Calculations on a (11-20)-oriented surface of yttrium scandium indium nitride YScIn2N4 (space group R-3m) (6.7 Å film) with LDA (remark: doubtful: it includes the strain energy of another functional's geometry) yield a γ_surf of 2.1 J m-2.
Calculations on a (110)-oriented surface of barium sulfide Ba2S3 (space group I41md) (8.3 Å film) with HSE yield a conduction band minimum below the vacuum level of 1.9 eV.
Calculations on the (10-10) surface of Zr2CN (space group R-3m) (4.7 Å film) with GGA-PBEsol yield a γ_surf of 3.4 J m-2.
Calculations on a (11-20)-oriented surface of ordered Ga0.5Al0.5P (space group P3m1) (5.8 Å film) with GGA-PBEsol yield a γ_surf of 0.9 J m-2.
With GGA-PBE, we obtain for A15 triniobium germanide a ΔHf of -0.3 eV per atom.
Calculations on a (100)-oriented surface of intermetallic Ru2NiAl3 (space group Cmmm) (8.2 Å film) with GGA-PBE yield a DOS near EF (about ±0.2 eV) of 0.625 states/eV per atom.
With RPBE, we obtain for a (100)-oriented surface of In3Ga2P3As2 (space group Imm2) (4.1 Å film) a conduction band minimum below the vacuum level of 3.6 eV.
With GGA-PBEsol, we obtain for the neutral point defect H_i in titanium vanadium oxide TiVO4 (space group Cmmm) (24-atom cell, from the pure elements) a formation energy E_f of -0.1 eV.
With SCAN, we obtain for the point defect Zn_Cu in intermetallic AgCuAl6 (space group Pmmm) (1 in 4) (remark: doubtful) a DOS near EF (about ±0.4 eV) of 0.294 states/eV per atom.
Calculations on a sheet of tungstenite (tungsten(IV) sulfide) (space group P63/mmc) (1 layer) with r2SCAN+D3(BJ) yield a conduction band minimum below the vacuum level of 3.9 eV. When WS2 (R3m) is measured, the electron affinity is 3.62 eV (film, 1 layer, inverse photoemission with UPS).
With PET-OMat-S (machine-learned potential), we obtain for the neutral point defect Te_Se in ordered ZnTe0.25Se0.75 (space group P-43m) (32-atom cell, from the pure elements) a formation energy E_f of 0.5 eV.
Calculations on the niobium vanadium oxide NbVO5 (space group Pmn21) with GGA-PBE yield a shear sound speed (polycrystalline) of 3.186 km s⁻¹ and a ΘD (elastic) of 445.5 K.
With GGA-PBEsol, we obtain for a (110)-oriented surface of intermetallic TiRhCoAl (space group P4mm) (4.2 Å film) a WF of 4.6 eV.
With SCAN, we obtain for a sheet of Hf2ZrS6 (space group C2/m) (1 layer) an ionization energy of 6.7 eV.
With GGA-PBEsol, we obtain for a (11-20)-oriented surface of ordered PbS0.5Se0.5 (space group R-3m) (4.2 Å film) an avg. NN distance rNN of 2.724 Å, a slab thickness between the outermost nuclei of 1.994 Å and a separation of the closest pair of atoms of 2.693 Å.
With GGA-PBEsol, we obtain for the (010) surface of CoCuGaAs (space group Pmn21) (5.8 Å film) a WF of 4.5 eV.
With GGA-PBEsol, we obtain for intermetallic FeCoNi (space group I4mm) a mean atomic volume of 11 Å³ per atom.
With r²SCAN, we obtain for the point defect Zn_Li (3-fold site) in intermetallic LiCaSn (space group P-6m2) (1 in 12) a lattice parameter a of 4.873 Å, a cell parameter along the c axis of 10.88 Å, an average nearest-neighbor distance at the 3-coordinate dopant site of 2.776 Å and a change in cell volume per atom of -0.733 %.
Calculations on the neutral point defect Cu_Li (site 2 of 2) in Li2CuMoWO8 (space group P1) (26-atom cell, from the pure elements) with GGA-PBE yield a formation energy E_f of 3.1 eV.
Calculations on the point defect W_Mo in intermetallic MoRu (space group P-6m2) (1 in 18) with PET-OMat-S (machine-learned potential) yield a substitution energy of 0.1 eV.
With PET-MAD-S 1.6 (machine-learned potential), we obtain for the neutral point defect Mo_Ta in intermetallic ScTaMo4 (space group F-43m) (24-atom cell, from the pure elements) a formation energy E_f of 0.8 eV.
With GGA-PBE, we obtain for a (001)-oriented surface of bismuth gallium oxide BiGaO3 (space group C2/m) (20.7 Å film) a γ_surf of 0.3 J m-2.
With r²SCAN, we obtain for the barium strontium silver arsenide BaSrAg4As4 (space group I41/amd) (remark: doubtful: it includes the strain energy of another functional's geometry) an enthalpy of mixing ΔH_mix from the I4/mmm end members BaAg2As2 and SrAg2As2 of 6.263 meV atom⁻¹.
With r²SCAN, we obtain for the (100) surface of Ru2CoCuAl2 (space group Cmmm) (4.1 Å film) a WF of 4.5 eV.
With GGA-PBE, we obtain for a (11-20)-oriented surface of ordered Ga0.2Al0.8As (space group R3m) (6.1 Å film) a γ_surf of 0.7 J m-2.
Calculations on a (001)-oriented surface of rocksalt strontium monoxide (13.0 Å film) with GGA-PBE yield an avg. NN distance rNN of 2.541 Å, a slab thickness between the outermost nuclei of 10.34 Å and a separation of the closest pair of atoms of 2.509 Å.
Calculations on MgCdZn2O4 (space group Pm) with GGA-PBEsol (remark: doubtful) yield an εs of 10.
Calculations on a sheet of vanadium trichloride with HSE yield a maximum atom-resolved spin moment of 1.896 μ_B.
With GGA-PBE, we obtain for a neutral Co vacancy in B20 CoSi (space group P213) (32-atom cell, Si-rich) (remark: doubtful: it includes the strain energy of another functional's geometry) a formation energy E_f of 0.2 eV.
With LDA, we obtain for the neutral point defect Zn_Mg (site 1 of 2) in Mg2Cd4ZnHgTe8 (space group Imm2) (32-atom cell, from the pure elements) (remark: doubtful: it includes the strain energy of another functional's geometry) a formation energy E_f of 1.1 eV.
With r²SCAN, we obtain for a sheet of HfSn2S5Se a calculated max. energy gap near EF of 0.942 eV and a calculated energy separation between the highest filled and lowest empty states of 0.942 eV.
Calculations on intermetallic TiNbCo4 (space group F-43m) with GGA-PBE yield a lattice parameter a of 6.688 Å.